Computed values

1. B19 TiPd [Pmma]: HSE06 hybrid DFT volume per atom 15.4 Å³/atom [experimental value: TiPd (Pm-3m): volume 16.08 Å³/atom (diffraction)]
2. rhombohedral cadmium cyanamide [R-3m], -0.8% isotropic strain within the (11-20) plane: TM volume per atom 13.2 Å³/atom [experimental value: unstrained CdCN2 (R-3m): volume 13.10 Å³/atom (diffraction)]